Calculations on CsAgS3 [C2/c, No. 15] (+2% biaxial strain in the (001) plane) with HSE06 yield a theoretical energy gap of 2.52 eV. With PBEsol, we obtain for IrPd7 [Fm-3m, No. 225] a bulk modulus K of 227 GPa. Calculations on Ba4PbSeI2 [P2/m] (-4.5% biaxial strain in the (001) plane) with r2SCAN yield a theoretical energy gap of 0.00 eV. Calculations on CrB [P6_3/mmc, No. 194] with PBEsol yield a density of 5.848 g/cc, an average nearest-neighbor distance ⟨dNN⟩ of 2.116 Å, an a-axis lattice constant of 2.658 Å, a unit-cell edge length c of 5.829 Å and a ⟨d⟩ from the B site to its 6 NNs of 2.116 Å. In experiments on CrB (orthorhombic, Cmcm), the density is 6.1 g/cm³ (298 K). With PBEsol, we obtain for akimotoite (MgSiO3) [R-3] (-1.5% uniaxial strain along [1-100]) a volume of 8.8 Å3/atom. When unstrained MgSiO3 (R-3) is measured, the volume is 8.75 Å³/atom (diffraction). With r2SCAN+D3(BJ), we obtain for LuScH2Br4 [P-62m] a volume of 20.1 Å3/atom. Calculations on MgGe2O5 [P-1, No. 2] with MACE-MPA-0 (machine-learned potential) yield a lowest Γ-point phonon frequency excluding acoustic modes (imaginary reported as negative) of 137.3 cm^-1. Calculations on In2Al4As5Sb [P3m1, No. 156] (+0.5% biaxial strain in the (0001) plane) with HSE06 yield an ε⊥ (normal to the (0001) plane) of -0.230 %. With MACE-MPA-0 (machine-learned potential), we obtain for Hg2Pb2SSe3 [P3m1, No. 156] an enthalpy of formation of -0.29 eV per atom. With r2SCAN, we obtain for Hg5SnSe4Te2 [Pmm2, No. 25] an enthalpy of formation of 0.02 eV per atom. With r2SCAN, we obtain for BaMgF4 [Cmcm, No. 63] (+1% uniaxial strain along [010]) a CBM effective mass of 0.51 m0. With r2SCAN, we obtain for RbCoGaF6 [P-31c, No. 163] a density of 3.726 g/cc, an average nearest-neighbor distance ⟨dNN⟩ of 2.017 Å, an a-axis lattice constant of 5.276 Å and a unit-cell edge length c of 12.13 Å. With OFR2, we obtain for Ni2CoAl3 [P4/mmm, No. 123] (remark: doubtful: it includes the strain energy of another functional's geometry) an enthalpy of formation of -0.64 eV per atom. Calculations on Zn3STe2 [P1, No. 1] with r2SCAN yield a theoretical energy gap of 0.93 eV. With r2SCAN, we obtain for Ti2Cr2CN3 [Cmm2, No. 35] (+1.5% uniaxial strain along [001], other dimensions held) an average nearest-neighbor distance ⟨dNN⟩ of 2.067 Å, a shortest Cr nearest-neighbour distance of 2.027 Å and a longest Cr–neighbour distance in the first coordination sphere of 2.185 Å. With MACE-MPA-0 (machine-learned potential), we obtain for Ca3YNP2 [Immm, No. 71] an enthalpy of formation of -1.21 eV per atom.